First-principles data

crystal & space group & case & method & remark & result & lab value \\
\hline
ordered Mg₀.₂₅Cd₀.₇₅S₀.₅Se₀.₅ & R3m, #160 & (0001)-plane biaxial strain: +2% & LDA & - & elastic strain energy 6.461 meV/atom; ⟨σ_∥⟩ (tension positive) 2.534 GPa & - \\
B₅N₂P₂As & R3m, #160 & - & HSE06 & - & formation enthalpy -0.12 eV per atom & - \\
ScO₂ & C2/m, #12 & +3% strain along [100], no Poisson relaxation & r2SCAN0 & - & theoretical minimum direct energy gap 6.429 eV & - \\
CsCuC₂ & P4/mmm, #123 & - & PBEsol & doubtful & directionally averaged hole effective mass (harmonic mean) 0.763 m0 & - \\
In₃Ga₂Bi₂ & C2/m, #12 & - & LDA & - & N(E) within ~0.2 eV of E_F 0.426 states/eV per atom & - \\
Zr₂Sn₃S₄Se₆ & P3m1, #156 & - & PET-OMat-S+D3(BJ) (machine-learned potential) & - & lowest optical phonon frequency at Γ (imaginary shown as negative) 14.04 cm-1 & - \\
NaC & P-62m, #189 & - & LDA & - & theoretical energy gap 2.81 eV & - \\
ordered Mg₀.₅Zn₀.₅GeP₂ & I-4, #82 & with the lattice vectors of MgCdGe₂P₄ & r²SCAN & without LO-TO splitting & highest optical phonon frequency at Γ 373 cm-1 & - \\
NbWSi & Fmmm, #69 & - & r²SCAN & - & theoretical energy gap 0.00 eV & - \\
ordered Ga₀.₇₅Al₀.₂₅P₀.₅As₀.₅ & P3m1, #156 & - & OFR2 & - & formation enthalpy -0.46 eV per atom & - \\
NiAuPb2 & P-3m1 & -3.6% biaxial strain in the (10-10) plane, other dimensions held & SCAN & - & N(E) within ~0.2 eV of E_F 0.483 states/eV per atom; mean magnitude of the group velocity on the Fermi surface 7.811 10⁵ m/s & - \\
GaB₂N₂P & I-4m2, #119 & - & PBEsol & - & directionally averaged hole effective mass (harmonic mean) 0.331 m0; modulus of rigidity (Hill average) 163.8 GPa; isotropic Young's modulus in the Voigt–Reuss–Hill (VRH) scheme 391.4 GPa; c11 447.6 GPa; c12 38.34 GPa & - \\
MoNi₂Al & P4/mmm, #123 & - & PBEsol & - & ρ(300 K) 18.9 micro-ohm cm & - \\
Y₃SbTe₂ & P-3m1, #164 & with the lattice vectors of In₃SbTe₂ & r²SCAN & - & average nearest-neighbour interatomic distance 3.065 Å; avg. NN distance at the Y site (6 neighbors) 3.087 Å & - \\
Fr₅HBr₄ & I4/m, #87 & - & HSE06 & - & theoretical energy gap 3.53 eV & - \\
NaY₂AgSe₄ & P2/m, #10 & at p = 4 GPa & PBEsol & - & mean atomic volume 22.3 Å³/atom & - \\
Sc₂SnSe₄ & C2/m, #12 & - & LDA & - & mean atomic volume 24.9 Å³/atom & - \\
Sn₇C & Pm, #6 & strained +3.6% in shear between [001] and [010] & HSE06 & - & N(E) within ~0.2 eV of E_F 0.133 states/eV per atom; elastic strain energy 3.250 meV/atom; τ_shear 0.989 GPa & - \\
Ba₂MgSbO₆ & Fm-3m, #225 & - & vdW-DF2 & - & lowest optical phonon frequency at Γ (imaginary shown as negative) 116.1 cm-1 & - \\
Mg₄Ag₃In & P4/mmm, #123 & - & LDA & - & theoretical energy gap 0.00 eV & - \\
Ba3La4O9 & R32 & - & TASK & - & electron band mass 1.03 m0 & - \\
AcAg₂BS₄ & I222, #23 & -2.4% [100] uniaxial strain & PET-OMat-S (machine-learned potential) & without LO-TO splitting & highest optical phonon frequency at Γ 619 cm-1 & - \\
ordered CaS₀.₂₅Se₀.₅Te₀.₂₅ & P-4m2, #115 & - & PBEsol & without LO-TO splitting & highest optical phonon frequency at Γ 295 cm-1 & - \\
WIr₄Al₃ & P4/mmm, #123 & - & PBEsol & - & mean atomic volume 13.7 Å³/atom & - \\
In₃Ga₃SSe₅ & Cm, #8 & - & r2SCAN+D3(BJ) & - & formation enthalpy -0.67 eV per atom & - \\
BaInGe & C2/m, #12 & - & HSE03 & - & N(E) within ~0.2 eV of E_F 0.120 states/eV per atom & - \\
HfZrMoRh & P4mm, #99 & at p = 9 GPa & r²SCAN & without LO-TO splitting & highest optical phonon frequency at Γ 231 cm-1 & - \\
MgYNO & P4/mmm, #123 & - & PBEsol & - & bulk modulus K 157 GPa & - \\
ordered Cd₀.₄Hg₀.₆S₀.₆Se₀.₄ & Imm2, #44 & - & PBEsol & - & mean atomic volume 26.4 Å³/atom & - \\
SrMgS₂O₈ & R-3, #148 & - & PBEsol & without LO-TO splitting & highest optical phonon frequency at Γ 1152 cm-1 & - \\
La₂Ni₂Zn & Immm, #71 & - & HSE06 & - & theoretical energy gap 0.00 eV & - \\
SnS₂ & R-3m, #166 & (0001)-plane biaxial strain: +0.8% & rVV10 & without LO-TO splitting & highest optical phonon frequency at Γ 324 cm-1 & unstrained SnS2 (P-3m1): highest zone-centre phonon = 339 cm⁻¹ (single crystal, room-temperature far-infrared reflectivity) \\